Simulation summary

Within OFR2, CaInAlSe₄ in I4̄ (remark: doubtful: it relaxed to a cell whose proportions differ from the given one's by over 8%) is found to have an average volume per atom of 28 Å³ per atom.

Within PBEsol, K₄Pt₂Te₃Se in Cm ((100) plane strained biaxially by -0.8%) is found to have an average volume per atom of 30 Å³ per atom.

Within SevenNet-0 (machine-learned potential), Co₇Al in Fm3̄m is found to have an average volume per atom of 11 Å³ per atom.

Mn₃Pt₅ in P2/m ((001) plane strained biaxially by +0.5%) was studied in PET-OMat-S (machine-learned potential), where its average volume per atom equals 15 Å³ per atom.

Ba₃Ga₄Ge₂ in C2/m ((001) plane strained biaxially by +1.5%) was studied in PBEsol, where its average volume per atom equals 28 Å³ per atom.

Within PBEsol, C40 TaSi2 in P6422 (+0.75% biaxial strain in the (0001) plane) is found to have an average volume per atom of 14 Å³ per atom. When unstrained TaSi2 (P6422) is measured, the volume is 14.47 Å³/atom (diffraction).

Within HSEsol, MnFe₂PdNi₂ in P4mm (remark: doubtful: it relaxed to a cell whose proportions differ from the given one's by over 8%) is found to have an average volume per atom of 13 Å³ per atom.

BaSrAl₄Se₄Te₄ in C222 was studied in r2SCAN, where its average volume per atom equals 32 Å³ per atom.

ZrCu₄Cd in F4̄3m was studied in r2SCAN, where its average volume per atom equals 14 Å³ per atom.

Within r2SCAN, TaCo₄Al₅ in P4/mmm ((001) plane strained biaxially by +0.5%) is found to have an average volume per atom of 12 Å³ per atom.

C₆H₂F₄O₂ in P2₁/c (under 1 GPa) was studied in HSE06+D3, where its average volume per atom equals 10 Å³ per atom.

C₂HCl₅ in P2₁/c was studied in HSE06+D3, where its average volume per atom equals 22 Å³ per atom.